Calculated properties

r²SCAN+rVV10 gives orthorhombic Ag1 Ga1 Mg2 Se4 (Pmn2$_1$) a V/N of 25.3 A^3/atom.

DFT-r2SCAN predicts that the (01$\bar{1}$2) face of rhombohedral Mg5 N8 Ta3 (R$\bar{3}$m) has a surface formation energy of 1.28 J m⁻².

BEEF-vdW, on RPBE's structures gives the (001) face of tetragonal H1 Na7 O4 (P4/nmm) a ΔE_H$_2$O* (BEEF-vdW) of -0.35 eV.

DFT-r2SCAN predicts that triclinic As2 Ge2 H1 Ni12 P2 (P1) (non-spin-polarized) has a V/N of 11.2 A^3/atom.

r²SCAN+rVV10 predicts that tetragonal As1 Ga1 Ge2 Hg8 Te16 (P$\bar{4}$) has a ΔH$_f$ of -0.12 eV per atom.

G₀W₀@r²SCAN predicts that HgMo2Te4 (R-3m) (start: r²SCAN) has a minimum direct gap from r²SCAN-based G₀W₀ of 1.53 eV and an energy difference between the lowest direct and fundamental quasiparticle gaps (G₀W₀, r²SCAN starting point) of 0.55 eV.

DFT-PBEsol predicts that the (0001) face of trigonal Co1 La1 Ni1 Si2 W1 (P3m1) (non-spin-polarized) has a surface formation energy of 1.65 J m⁻².

DFT-HSE06 predicts that orthorhombic Gd1 Na1 O4 Ti1 (Pbcm) has a computed E$_g$ of 4.23 eV.

DFT-r2SCAN gives the (131) face of orthorhombic B3 Fe1 Re1 W2 (Cmcm) a surface formation energy of 2.81 J m⁻².

DFT-HSE06 gives triclinic Mo1 O3 Sc1 (P$\bar{1}$) a net magnetic moment μ of 0.00 μB/atom.

r²SCAN+rVV10 predicts that NbPo2 (P63/mmc) (no spin) has a ΔH$_f$ of -0.21 eV per atom.

DFT-r2SCAN predicts that orthorhombic Ga1 Ir1 Sc1 (Pnma) has a ΔH$_f$ of -0.94 eV per atom.

PBEsol ΔSCF, scaled to measurement gives triclinic Ca3 Ge1 O9 Si2 (P$\bar{1}$) an estimated energy of the first Ce³⁺ 4f–5d absorption band of 3.66 eV.

DFT-r2SCAN predicts that monoclinic InGaO3 (C2/m) has a rigidity modulus of 61 GPa and a Young's modulus of 163 GPa.

DFT-r2SCAN gives the (001) face of tetragonal Cd2 Ge1 P4 Sn1 (I$\bar{4}$) a surface formation energy of 0.78 J m⁻².

vdW-DF-cx gives orthorhombic Bi1 S1 Se1 (Cmc2$_1$) a ΔH$_f$ of -0.30 eV per atom.